Calculated properties

Cs2 F4 I2 Pd1 (space group C2/m), uniaxial strain ∥ [010]: +0.5%
functional: DFT (PBEsol)
remark: doubtful
m_e*: 0.19 mₑ

Mg2 S1 Te1 (space group Cm)
functional: DFT (PBE)
theoretical E_gap: 1.9 eV

Li3 Mg1 (space group Fm-3m)
functional: MACE-MPA-0 (machine-learned potential)
frequency of the lowest Γ-point optical mode (negative values denote imaginary frequencies): 213.1 cm^-1

C2 Si1 Sn1 (space group P6_3mc)
functional: DFT (PBE)
frequency of the lowest Γ-point optical mode (negative values denote imaginary frequencies): 83.81 cm^-1

FeVO4 (space group Cmcm), on the lattice of FePO4
functional: DFT (PBE)
highest spin magnetic moment among all atomic sites: 3.687 μ_B
experimental value: unstrained FeVO4 (P-1): ordered moment = 4.51 μB (for Fe, the largest of three sites, along the ellipse's major axis, at 2 K, by neutron diffraction)

trigonal cesium antimony chloride (space group P321), under biaxial strain of -2.25% in the (11-20) plane
functional: BLYP
orientationally averaged effective hole mass (harmonic average): 0.948 mₑ

Mg3 S2 Se1 (space group I-4m2)
functional: PBE+D4+U
frequency of the lowest Γ-point optical mode (negative values denote imaginary frequencies): 81.67 cm^-1

Cu1 H1 O6 P2 (space group R32)
functional: PBE+D3(BJ)
remark: doubtful
density of states within about 0.2 eV of the Fermi energy: 0.104 states/eV per atom

defect chalcopyrite zinc gallium selenide, (001)-plane biaxial strain: +2%, cell clamped out of plane
functional: DFT (PBE)
m_e*: 0.14 mₑ

Re1 Si1 Zr1 (space group P-62m)
functional: TPSS
remark: doubtful: it includes the strain energy of another functional's geometry
heat of formation: -0.8 eV per atom

STO (space group Amm2)
functional: HSEsol
theoretical E_gap: 3.3 eV
experimental value: SrTiO3 (perovskite): band gap = 3.2 eV (indirect, approximate)

Sn1 Te4 W1 (space group P-6m2), under biaxial strain of -1.5% in the (0001) plane
functional: rev-vdW-DF2
strain perpendicular to the (0001) plane: 0.742 %